crystal & space group & system & theory & remark & volume [Å³ per atom] & experiment \\
\hline
orthorhombic ReVTi$_2$S$_8$ & Imm2 & - & r2SCAN+D3(BJ) & - & 18.1 & - \\
La$_{4}$NiPdN$_{4}$ & #65 & - & SevenNet-0 (machine-learned potential) & - & 17.8 & - \\
Na$_{2}$O & #136 & - & MACE-MPA-0 (machine-learned potential) & - & 17.1 & Na2O (Fm-3m): volume = 14.25 Å³/atom (diffraction) \\
MgCd$_{3}$S$_{2}$Se$_{2}$ & #166 & - & SevenNet-l3i5 (machine-learned potential) & - & 21.6 & - \\
TaW7 & P4/mmm & +1% biaxial strain in the (100) plane & GFN1-xTB (tight binding) & - & 16.8 & - \\
CrNiCo4Al2 & R-3m & - & HSE06 & doubtful & 12.6 & - \\
Ga6As3P2Sb & Cm & +1% uniaxial strain along [001] & PBEsol & - & 23.0 & - \\
Ba$_{3}$Ge$_{4}$ & #71 & P = 1.5 GPa & PBEsol & - & 28.6 & Ba3Ge4 (Cmmm) at ambient pressure: volume = 31.12 Å³/atom (diffraction) \\